{"compound": "BaLa2O4", "space_group": "Fd-3m, No. 227", "method": "HSE06", "calculated energy band gap [eV]": 4.86}
{"compound": "CaPb3Te4", "space_group": "Cmmm", "method": "HSE06", "calculated energy band gap [eV]": 1.32}
{"compound": "scheelite SrWO4", "space_group": "I41/a", "method": "HSE06", "calculated energy band gap [eV]": 6.04}
{"compound": "HoSbTe3", "space_group": "R3m, No. 160", "method": "HSE06", "remark": "4f levels left out", "calculated energy band gap [eV]": 1.15}
{"compound": "HgSb2O6", "space_group": "P-31m, No. 162", "method": "DD-RSH-CAM with spin-orbit coupling", "calculated energy band gap [eV]": 3.28}
{"compound": "Li3Mg4Al2", "space_group": "P-3m1, No. 164", "method": "r²SCAN", "calculated energy band gap [eV]": 0.00}
{"compound": "ordered Ba0.5Ca0.5TiO3", "space_group": "I4mm, No. 107", "method": "HSE06", "calculated energy band gap [eV]": 3.59}
{"compound": "DyAsTe", "space_group": "Pnma, No. 62", "method": "r2SCAN+rVV10", "remark": "4f levels left out", "calculated energy band gap [eV]": 0.33}
{"compound": "HgZn26O27", "space_group": "F-43m", "method": "HSE06", "calculated energy band gap [eV]": 2.12}
{"compound": "WO3 (tungstia)", "space_group": "Pnma, No. 62", "method": "HSE06", "calculated energy band gap [eV]": 3.00, "experimental value": "WO3 (γ, monoclinic I): band gap = 2.6 eV (298 K)"}
{"compound": "Ba(VO)2(AsO4)2", "space_group": "P2_1/c, No. 14", "method": "r2SCAN+U", "calculated energy band gap [eV]": 2.18}
{"compound": "Ba3In2O6", "space_group": "I4/mmm, No. 139", "method": "G0W0 with spin-orbit coupling", "calculated energy band gap [eV]": 2.49, "experimental value": "band gap = 2.8 eV (tetragonal, powder)"}